* AgP₂ (silver phosphide) (P2₁/c, no. 14): a learned potential, at 300 K with vibrations, on a structure that the potential relaxed and DFT didn't volume at 300 K with vibrations by a learned potential 18.70 Å³ per atom [experiment: volume 18.76 Å³/atom (diffraction)]
* PbThF₆ (lead thorium fluoride) (Pmma, no. 51): r2SCAN+rVV10 density 8.03 g/cm³, energy above competing phases 23 meV/atom, cohesive energy 5.63 eV/atom
* Tb-Au-In compound TbAuIn (P6₃mc, no. 186): r2SCAN (remark: 4f moments left out) net magnetic moment 0.00 μB per atom
* Co-Ni-Rh compound Co₃Ni₂Rh (P-62m, no. 189): r2SCAN+rVV10 formation energy -0.01 eV per atom